Simulation summary

Within r2SCAN, calcite-type GaBO3 (R-3c) is found to have a formation energy of -2.34 eV per atom.

The (110) surface of MnCoB (Fmmm) was studied in r2SCAN, where its surface energy equals 2.51 J/m².

NbBO₄ (I4₁/a) was studied in r2SCAN, where its volume equals 8.2 Å³ per atom. As measured, NbBO4 (I41/amd) has a volume of 8.81 Å³/atom (diffraction).

Cr2Si5O12 (P1) was studied in r2SCAN+U, where its energy above competing phases equals 89 meV/atom.

Within r2SCAN, alpha-LiErO₂ (remark: 4f moments left out) is found to have a magnetic moment of 0.00 μB per atom.

SrAuSnF₇ (Pma2) was studied in r2SCAN, where its volume equals 15.1 Å³ per atom.

Within r2SCAN+U, Co2V2O7 (C2/c) is found to have a lead of the best altermagnetic order over the best other of -1.1 meV per magnetic atom.

iron vanadate-II was studied in r2SCAN+U, where its magnetic moment equals 0.00 μB per atom.

Within r2SCAN, ZnTaN₂ (R3̄m) is found to have a density of 9.03 g/cm³, an energy above competing phases of 247 meV/atom, a cohesive energy of 5.40 eV/atom and a states at Fermi level of 0.40 per eV per atom.

ScFe (Pm3̄m) was studied in r2SCAN, where its density equals 4.92 g/cm³, its energy above competing phases equals 237 meV/atom, its cohesive energy equals 4.23 eV/atom and its states at Fermi level equals 1.45 per eV per atom.

Within r2SCAN, NdCo2Ge2 (I4/mmm) (remark: 4f moments left out) is found to have a largest atomic moment of 1.09 μB, a magnetisation of 0.00 T, a size of the spin polarisation at Fermi level of 0.00 % and a lead of parallel spins over the best other order of -63 meV per magnetic atom.

Within r2SCAN, wurtzite-derived BeCN₂ is found to have a volume of 6.1 Å³ per atom.

NaZnBi₆ (P3m1) was studied in r2SCAN, where its volume equals 32.3 Å³ per atom.

Within r2SCAN, NbV₂Pd₉ (I4/mmm) is found to have a magnetic moment of 0.00 μB per atom.

Within r2SCAN, CaHf₅Pd (P4/nmm) is found to have a volume of 23.1 Å³ per atom.

MgZnNiPtS₄ (Pc) was studied in r2SCAN+rVV10, where its formation energy equals -0.73 eV per atom.